Calculated properties

At the DFT-PBE level, W3MoB8 in P3m1 (-1.6% uniaxial strain parallel to [0001]) shows a V/N of 9.2 Å3/atom.
At the CHGNet 0.3.0 (machine-learned potential) level, Ru in Fm-3m shows a V/N of 14.0 Å3/atom. In the lab, Ru (P63/mmc) shows a volume of 13.55 Å³/atom (diffraction).
At the DFT-PBE level, CdMnO2 in C2/m (+1.6% uniaxial strain parallel to [100]) shows a V/N of 12.4 Å3/atom.
According to PET-OMat-S (machine-learned potential), TiSi in Cmmm (+2% equibiaxial strain in (100)) has a V/N of 14.9 Å3/atom.
At the MACE-MPA-0 (machine-learned potential) level, Ti4C3N in R-3m (-0.75% equibiaxial strain in (0001)) shows a V/N of 9.9 Å3/atom.
According to MACE-MPA-0 (machine-learned potential), Pb2ZrTiO6 in I4/m (+2.4% equibiaxial strain in (001)) has a V/N of 14.0 Å3/atom.
At the MEAM (force field) level, PtNi3 in P2/m (pressurized to 4 GPa) (remark: doubtful: it relaxed to a cell whose proportions differ from the given one's by over 8%) shows a V/N of 12.1 Å3/atom.
At the MACE-MPA-0 (machine-learned potential) level, In4AlP4As in Imm2 shows a V/N of 25.9 Å3/atom.
According to DFT-PBE, RbNiBr3 in P63/mmc has a V/N of 30.6 Å3/atom. When it is measured, the volume is 28.40 Å³/atom (diffraction).
According to DFT-PBEsol, NdNiPdAl3 in P63/mmc (-1% equibiaxial strain in (0001)) has a V/N of 16.7 Å3/atom.
At the DFT-PBEsol level, Y2GaAlAs4 in Cm shows a V/N of 27.8 Å3/atom.
At the DFT (LDA) level, rock-salt TiC in Fm-3m shows a V/N of 9.7 Å3/atom. In the lab, it shows a volume of 10.13 Å³/atom (diffraction).
According to DFT (r2SCAN), MnMg2In in Fm-3m has a V/N of 20.2 Å3/atom.
According to SevenNet-l3i5 (machine-learned potential), BaNbSb2 in I4/mmm has a V/N of 30.9 Å3/atom.
According to SevenNet-l3i5 (machine-learned potential), Ta2V2TiC5 in I4/mmm has a V/N of 10.3 Å3/atom.
At the PBEsol+D3(BJ) level, Al4PAs3 in Pmm2 shows a V/N of 21.7 Å3/atom.
According to MACE-MPA-0 (machine-learned potential), LuIn2N3 in Immm has a V/N of 13.0 Å3/atom.
According to PET-OMAD-S (machine-learned potential), TiN (+1.5% uniaxial strain parallel to [001]) has a V/N of 9.4 Å3/atom. Experimentally, unstrained TiN (Fm-3m) has a volume of 9.51 Å³/atom (diffraction).
At the BLYP level, Pb3Ti2SnO9 in Cm (-1% uniaxial strain parallel to [001]) shows a V/N of 15.5 Å3/atom.
At the DFT (LDA) level, Ag7In3 in P3m1 shows a V/N of 18.1 Å3/atom.
At the PET-MAD-S 1.6 (machine-learned potential) level, TaW3CN3 in P3m1 shows a V/N of 10.4 Å3/atom.
According to GFN1-xTB (tight binding), α-Ga2O3 in R-3c (-1% biaxial strain in the (0001) plane) has a V/N of 10.3 Å3/atom. Measurements on unstrained Ga2O3 (C2/m) find a volume of 10.44 Å³/atom (273 K, diffraction).
At the DFT-PBEsol level, α-ZrSi in Pnma shows a V/N of 17.3 Å3/atom. In experiments on ZrSi (Pnma), the volume is 17.41 Å³/atom (diffraction).
According to PET-OMat-S (machine-learned potential), V2O5 in I4/mmm has a V/N of 16.0 Å3/atom. Experiment gives V2O5 (Pmmn) a volume of 12.80 Å³/atom (292 K, diffraction).
According to optB88-vdW, Ge2Si3C5 in P3m1 has a V/N of 11.2 Å3/atom.
According to SevenNet-0 (machine-learned potential), Nb4Co7Cu in P2/m has a V/N of 12.9 Å3/atom.
According to rev-vdW-DF2, SnGeSe2 in P21/m has a V/N of 25.6 Å3/atom.
At the PBE+D3(BJ) level, 2H-SnS2 (+0.5% uniaxial strain parallel to [1-100]) shows a V/N of 22.6 Å3/atom.
According to MACE-MPA-0 (machine-learned potential), HfZrO4 in P-4m2 (+0.5% equibiaxial strain in (110)) has a V/N of 11.6 Å3/atom.
According to PET-OMat-S (machine-learned potential), Rb2CdHfS4 in P-6m2 has a V/N of 32.3 Å3/atom.
According to DFT (r2SCAN), IrPtAu2 in P-6m2 has a V/N of 16.1 Å3/atom.
At the PET-OMat-S (machine-learned potential) level, MnFe2PdB2 in Cmm2 shows a V/N of 9.9 Å3/atom.